Calculations on a (11-2) slab of Ag8Cd3AuGe4Te12Se4 (Cm) with r²SCAN+rVV10 (remark: perhaps lowered by a distortion) yield a specific surface energy of 0.4 J m⁻².

With r2SCAN meta-GGA, we obtain for La5Si3 (I4/mcm) a shear modulus μ of 29 GPa and a Young's modulus of 74 GPa.

Calculations on Ba6Pd2Ag (P-31m) with r2SCAN meta-GGA yield a mean atomic volume of 47 Å3/atom.

Calculations on a (100) slab of ZrTaN3 (Pnma) with r2SCAN meta-GGA yield a specific surface energy of 1.2 J m⁻².

With r2SCAN meta-GGA, we obtain for Ca2Pt3O8 (R-3m) a bulk modulus B of 133 GPa.

With r2SCAN meta-GGA, we obtain for a (112) slab of BaAgIn2Sn (I4mm) a specific surface energy of 0.6 J m⁻².

With r²SCAN+rVV10, we obtain for NiIn36Te17Se18 (P3m1) a theoretical density of 5.62 g/cm3, a formation energy ΔEcp relative to the most competing phases of 53 meV/atom and an atomization energy per atom of 3.15 eV per atom.

With r²SCAN+rVV10, we obtain for GdAsTe (Pnma) a mean atomic volume of 26 Å3/atom. Measurements on it find a volume of 25.32 Å³/atom (153 K, diffraction).

With r2SCAN meta-GGA, we obtain for suolunite (Ca2Si2O5(OH)2·H2O) (Fdd2) a shear modulus μ of 44 GPa and a Young's modulus of 108 GPa.

Calculations on a (001) slab of La3Pd4Ga7 (C2/m) with r2SCAN meta-GGA yield a workfunction of 3.8 eV.

With HSE06 hybrid DFT, we obtain for Hg2Nb2O7 pyrochlore a computed Eg of 2.0 eV. Experiment gives Hg2Nb2O7 (Fd-3m) a band gap of 1.8 eV.

Calculations on YPdPb (P-62m) with BEEF-vdW yield a mean atomic volume of 24 Å3/atom.